Simulation summary

Calculations on Fe$_{3}$Ge (space group Pm-3n) with DFT-PBE yield a largest atomic moment of 2.39 μB, a magnetisation of 1.69 T, a size of the spin polarisation at Fermi level of 29 % and a lead of parallel spins over the best other order of 143 meV per magnetic atom. Experimentally, Fe3Ge (Pm-3m) has an ordered moment of 2.2 μB (for Fe, by magnetisation measurements). Experimentally, Fe3Ge (ε (hexagonal), P63/mmc) has a saturation moment per atom of 1.65 μB. Calculations on LaFe$_{5}$O$_{12}$ (space group P-31m) with DFT-r2SCAN yield a largest atomic moment of 3.73 μB and a lead of parallel spins over the best other order of -64 meV per magnetic atom. With r2SCAN+rVV10, we obtain for Ni2Mn2O5(OH)3 (space group P1) a largest atomic moment of 2.47 μB, a magnetisation of 0.30 T, a size of the spin polarisation at Fermi level of 100 % and a lead of parallel spins over the best other order of -16 meV per magnetic atom. With DFT-r2SCAN, we obtain for Mn$_{2}$CoCuSb$_{2}$ (space group P4/nmm) (remark: the magnetic order is undecided) a largest atomic moment of 4.14 μB, a magnetisation of 0.09 T, a size of the spin polarisation at Fermi level of 6 % and a lead of parallel spins over the best other order of -13 meV per magnetic atom. Calculations on GaRuO$_{4}$ (space group Cmmm) with DFT-r2SCAN yield a largest atomic moment of 1.51 μB, a magnetisation of 0.00 T, a size of the spin polarisation at Fermi level of 0.0 % and a lead of parallel spins over the best other order of -31 meV per magnetic atom. Calculations on FePd$_{5}$Si (space group P4/mmm) with DFT-r2SCAN (remark: the magnetic order is undecided) yield a largest atomic moment of 3.63 μB, a magnetisation of 0.48 T, a size of the spin polarisation at Fermi level of 1 % and a lead of parallel spins over the best other order of 3 meV per magnetic atom. With DFT-r2SCAN, we obtain for Zr2V3Fe (space group P63/mmc) a largest atomic moment of 2.04 μB, a magnetisation of 0.00 T and a size of the spin polarisation at Fermi level of 0.0 %. With DFT-r2SCAN, we obtain for CuFeS$_{2}$ (space group Pna2$_{1}$) a largest atomic moment of 3.35 μB, a magnetisation of 0.00 T and a lead of parallel spins over the best other order of -422 meV per magnetic atom. Measurements on CuFeS2 (chalcopyrite, I-42d) find an ordered moment of 3.9 μB (for Fe). With DFT-r2SCAN, we obtain for V$_{2}$Zn$_{4}$O (space group R-3m) a largest atomic moment of 1.41 μB, a magnetisation of 0.00 T, a size of the spin polarisation at Fermi level of 0.0 % and a lead of parallel spins over the best other order of -83 meV per magnetic atom. Calculations on Co$_{2}$ZrIn (space group Fm-3m) with DFT-PBEsol yield a largest atomic moment of 0.62 μB, a magnetisation of 0.20 T, a size of the spin polarisation at Fermi level of 85 % and a lead of parallel spins over the best other order of 6 meV per magnetic atom. With DFT-PBE, we obtain for SrCrF4 (space group I4/mcm) a largest atomic moment of 3.00 μB, a magnetisation of 0.00 T and a lead of parallel spins over the best other order of -4 meV per magnetic atom. Calculations on Hf$_{2}$Fe$_{3}$Zn (space group P6$_{3}$/mmc) with DFT-r2SCAN yield a largest atomic moment of 2.37 μB, a magnetisation of 0.00 T, a size of the spin polarisation at Fermi level of 0.0 % and a lead of parallel spins over the best other order of -37.2 meV per magnetic atom. With DFT-r2SCAN, we obtain for ReMnAl$_{4}$ (space group P4/mmm) a largest atomic moment of 3.14 μB, a magnetisation of 0.42 T, a size of the spin polarisation at Fermi level of 60 % and a lead of parallel spins over the best other order of 39 meV per magnetic atom. Calculations on Rb4ZnFe2GeS8 (space group P2) with DFT-r2SCAN yield a largest atomic moment of 3.35 μB, a magnetisation of 0.00 T and a lead of parallel spins over the best other order of -541 meV per magnetic atom. Calculations on CuNiO(SO$_{4}$) (space group P-1) with r2SCAN+U yield a largest atomic moment of 1.69 μB and a magnetisation of 0.12 T. Calculations on Rb$_{2}$PdCr$_{9}$S$_{16}$ (space group P1) with DFT-r2SCAN yield a largest atomic moment of 2.74 μB, a magnetisation of 0.00 T and a lead of parallel spins over the best other order of -4 meV per magnetic atom. With r2SCAN+rVV10, we obtain for LiTiCl$_{4}$ (space group I-4m2) a largest atomic moment of 0.80 μB, a magnetisation of 0.00 T and a lead of parallel spins over the best other order of -31 meV per magnetic atom. With DFT-r2SCAN, we obtain for CuNi(CN)$_{4}$ (space group Cmmm) a largest atomic moment of 0.70 μB, a magnetisation of 0.00 T and a lead of parallel spins over the best other order of -2 meV per magnetic atom. With r2SCAN+U+rVV10, we obtain for CrVO4 (space group Cc) a largest atomic moment of 2.32 μB, a magnetisation of 0.59 T and a lead of parallel spins over the best other order of 9 meV per magnetic atom. In the lab, CrVO4 (Cmcm) shows an ordered moment of 2.1 μB (for Cr, 4.2 K). Calculations on LiOsWO$_{6}$ (space group Pbcn) with r2SCAN+rVV10 yield a largest atomic moment of 1.06 μB, a magnetisation of 0.00 T and a lead of parallel spins over the best other order of -253 meV per magnetic atom. With DFT-r2SCAN, we obtain for MnMoO$_{4}$ (space group F-43m) a largest atomic moment of 3.90 μB, a magnetisation of 0.00 T and a lead of parallel spins over the best other order of -22 meV per magnetic atom. Calculations on Cr$_{2}$TaO$_{6}$ (space group P4$_{2}$/mnm) with r2SCAN+U+rVV10 yield a largest atomic moment of 2.15 μB, a magnetisation of 0.63 T, a size of the spin polarisation at Fermi level of 100 % and a lead of parallel spins over the best other order of 36 meV per magnetic atom. Calculations on Eu$_{2}$HfZrO$_{6}$ (space group I4/m) with DFT-PBE yield a largest atomic moment of 6.70 μB, a magnetisation of 1.17 T and a lead of parallel spins over the best other order of 0.0 meV per magnetic atom. With r2SCAN+U, we obtain for Li$_{2}$NiTiO$_{4}$ (space group P2/m) a largest atomic moment of 1.67 μB, a magnetisation of 0.00 T and a lead of parallel spins over the best other order of -4 meV per magnetic atom.